r2SCAN predicts that Au2Rb5CsBr4 [C2/m] (-1.5% equibiaxial strain in (001)) (remark: without LO-TO splitting) has a highest optical phonon frequency at Γ of 92 cm-1.
HSE06 gives ordered Ba0.5Ca0.5Se [P63/mmc] a computed direct gap Eg,dir of 3.351 eV.
HSE06 gives V3Nb3Pt2 [R32] (remark: doubtful: the average over energy may be far from the value at the Fermi level itself, and can even change the other way) a density of states N(E) averaged over approximately EF ± 0.2 eV of 1.023 states/eV per atom.
HSE06 gives GaIn3Ge4O14 [R-3m] a highest Γ-point phonon frequency of the simulation cell of 851.2 cm-1.
rVV10 predicts that Sb4S3SeTe2 [R3m] (remark: doubtful: the gap is so narrow that the bands may be inverted) has an electron effective mass of 0.29 m₀.
PET-OMat-S (machine-learned potential) gives NaAsS2 [C2/c] a mean atomic volume of 23 Å^3/atom. In the lab, NaAsS2 (P21/c) shows a volume of 23.13 Å³/atom (diffraction).
LDA gives ZnCdSeTe [R3m] (+1.6% equibiaxial strain in (10-10)) an E_strained − E_unstrained of 3.561 meV atom⁻¹ and a mean biaxial stress (tension positive) of 1.293 GPa.
HISS predicts that CuCdAlTe3 [Cm] has a computed direct gap Eg,dir of 1.895 eV.